Calculated properties

When BaSrRu2O6 in Amm2 (+0.5% uniaxial strain along [100]) is calculated with SevenNet-0 (machine-learned potential), the V/N is 13.2 Å³ per atom.
We ran Tersoff (force field) on GeSi7 in P-43m (+2% uniaxial strain along [111]) and found that its lowest optical phonon frequency at Γ (imaginary shown as negative) is 201.7 1/cm.
We ran PBE on w-AlN (at 9 GPa) and found that its electron effective mass m* is 0.31 m_0.
When Zr3TaC4 in R-3m is calculated with PET-OMat-S (machine-learned potential), the C44 is 186.8 GPa, the Voigt-Reuss-Hill Poisson ratio ν_VRH is 0.208, the longitudinal acoustic velocity (polycrystalline average) is 7.504 km/s, the shear sound speed (polycrystalline) is 4.557 km/s and the elastic-constant Debye temperature TD is 645.4 K.
We ran PBEsol on D023 ZrAl3 in I4/mmm and found that its V/N is 17.1 Å³ per atom. When it is measured, the volume is 17.28 Å³/atom (diffraction).
When VIr5Ag2B2 in P4/mbm is calculated with PBE, the formation energy from the elements is 0.00 eV/atom.
When NaGaSiO4 in I212121 (at 3 GPa) is calculated with PBEsol, the electron effective mass m* is 0.40 m_0.
We ran PET-OMAD-S (machine-learned potential) on Hf2Ti5N7 in Immm (-2.4% biaxial strain in the (001) plane) and found that its V/N is 9.6 Å³ per atom.
When Se in Pm-3m is calculated with PBE+D3(BJ), the crystal density is 6.023 g/cm3, the average nearest-neighbor distance is 2.792 Å, the unit-cell parameter a is 2.792 Å and the d_min(Se–any atom) is 2.792 Å. Experiment gives Se (metallic, P3121) a density of 4.79 g/cm³ (298 K).
We ran SevenNet-l3i5 (machine-learned potential) on Ba2RuNbO6 in Fm-3m and found that its lowest optical phonon frequency at Γ (imaginary shown as negative) is 106.9 1/cm.
When orthorhombic tridymite (SiO2) in C2221 is calculated with HSE06@PBE, the theoretical electronic band gap is 7.34 eV. Experiment gives SiO2 (amorphous, fused silica) a band gap of 9.0 eV (298 K).
We ran PBE+U on Rb2Li3FeO4 in Ibam and found that its formation energy from the elements is -1.88 eV/atom.
We ran PBEsol on HfMoN2 in P-6m2 (+1.5% shear strain between [11-20] and [1-100]) (remark: doubtful) and found that its energy difference ΔE with respect to the unstrained lattice is 0.364 meV per atom.
When ordered Sn0.5Ge0.5S in Pmn21 (+3% shear strain between [001] and [010]) is calculated with GLLB-SC, the theoretical electronic band gap is 1.43 eV.
We ran r2SCAN on thiospinel CuTi2S4 in Fd-3m (-2% biaxial strain in the (001) plane) and found that its theoretical electronic band gap is 0.00 eV. As measured, unstrained CuTi2S4 (spinel, Fd-3m) has a band gap of 0 eV (metallic, no gap).
We ran PBEsol on CsTaS3 in P63mc (+1% biaxial strain in the (0001) plane) and found that its energy difference ΔE with respect to the unstrained lattice is 0.647 meV per atom and its average in-plane stress (σxx + σyy)/2 (tensile > 0) is 0.377 GPa.